We ran vdW-DF2 on monoclinic Ti$_{2}$GeO$_{6}$ (space group C2) and found that its elastic Debye temperature is 274.9 K.

When Mg3SeTe2 (space group P3m1) is calculated with DFT-LDA, the elastic Debye temperature is 204.1 K.

We ran PBE+D3(BJ) on trigonal Pb$_{2}$Pt (space group P-3m1) and found that its elastic Debye temperature is 116.4 K.

When hexagonal Ga$_{2}$La (space group P6/mmm) is calculated with PW91, the elastic Debye temperature is 322.3 K.

When monoclinic AlGa$_{2}$ScO$_{6}$ (space group Cm) is calculated with DFT-LDA, the elastic Debye temperature is 595.4 K.

We ran DFT (PBE) on tetragonal Ga$_{2}$Co (space group P4/mmm) and found that its elastic Debye temperature is 370.2 K.

We ran DFT (PBEsol) on tetragonal NbTiCN (space group P4/mmm) and found that its elastic Debye temperature is 826.3 K.

When trigonal Al$_{2}$GaP$_{3}$ (space group P3m1) is calculated with DFT (PBEsol), the elastic Debye temperature is 489.2 K.

We ran DFT (PBE) on trigonal ZnCdBeS$_{3}$ (space group P3m1) and found that its elastic Debye temperature is 328.1 K.

When orthorhombic HfSnO$_{4}$ (space group Cmmm) is calculated with DFT (PBEsol), the elastic Debye temperature is 497.8 K.

We ran DFT (PBE) on trigonal AlGaAs$_{2}$ (space group P3m1) and found that its elastic Debye temperature is 347.2 K.

When rhombohedral Pb$_{7}$S$_{4}$Se$_{3}$ (space group R3m) is calculated with PET-OMat-S (machine-learned potential), the elastic Debye temperature is 195.7 K.

When monoclinic B$_{2}$NP (space group Cm) is calculated with MACE-MPA-0 (machine-learned potential), the elastic Debye temperature is 927.6 K.

We ran PET-OMat-S (machine-learned potential) on orthorhombic Ga$_{6}$PNAs$_{4}$ (space group Pmm2) and found that its elastic Debye temperature is 349.4 K.

We ran MACE-MPA-0 (machine-learned potential) on 9R-BaGeO3 (space group R-3m) and found that its elastic Debye temperature is 432.3 K.

When Ni (Fm-3m) is measured, the Debye temperature is 477 K (compiled low-temperature limit). We ran MEAM (force field) on hcp Ni (space group P6$_{3}$/mmc) and found that its elastic Debye temperature is 474.6 K.

We ran DFT (PBEsol) on orthorhombic In$_{3}$As$_{2}$Sb (space group Imm2) (remark: doubtful) and found that its elastic Debye temperature is 220.1 K.

When GaAlS3 (space group R-3) is calculated with DFT-LDA, the elastic Debye temperature is 433.4 K.

Measurements on CdTe (zinc blende, F-43m) find a Debye temperature of 163 K (from elastic constants). We ran DFT (PBE) on hexagonal CdTe (started as Cmc21) and found that its elastic Debye temperature is 155.2 K.

We ran MACE-MPA-0 (machine-learned potential) on monoclinic CrLiS$_{2}$ (space group C2/m) and found that its elastic Debye temperature is 455.4 K.

When trigonal NaGe$_{2}$ (space group P-3m1) is calculated with DFT (PBEsol), the elastic Debye temperature is 238.9 K.

We ran DFT (PBE) on tetragonal Al$_{2}$TlP$_{3}$ (space group I-4m2) and found that its elastic Debye temperature is 349.7 K.

We ran DFT (PBEsol) on monoclinic TiZnO$_{3}$ (space group C2/m) and found that its elastic Debye temperature is 443.6 K.

In experiments on Mg (hexagonal, P63/mmc), the Debye temperature is 330 K. We ran EAM (force field) on Mg (space group Fm-3m) and found that its elastic Debye temperature is 376.0 K.

When tetragonal HfZrN$_{2}$ (space group P4/mmm) (on the lattice of ZrTiN2) is calculated with DFT (PBE), the elastic Debye temperature is 608.5 K.

Experimentally, GaAs (cubic, F-43m) has a Debye temperature of 345 K (300 K). When hexagonal GaAs (space group P6$_{3}$/mmc) is calculated with GFN1-xTB (tight binding), the elastic Debye temperature is 197.4 K.

When marcasite-type RuAs$_{2}$ is calculated with DFT (PBEsol), the elastic Debye temperature is 478.7 K.

We ran DFT-LDA on rhombohedral TaLi$_{2}$SbO$_{6}$ (space group R3) and found that its elastic Debye temperature is 607.6 K.

When rhombohedral PbCaSe$_{2}$ (space group R-3m) is calculated with DFT (PBEsol), the elastic Debye temperature is 242.6 K.

We ran DFT (PBEsol) on orthorhombic In$_{4}$PAs$_{3}$ (space group Amm2) (remark: doubtful) and found that its elastic Debye temperature is 229.9 K.

When monoclinic In$_{7}$As$_{3}$Sb$_{4}$ (space group Cm) is calculated with PET-OMAD-S (machine-learned potential), the elastic Debye temperature is 199.3 K.

When Pb2SnTiO6 (space group P4mm) is calculated with DFT (PBE), the elastic Debye temperature is 268.1 K.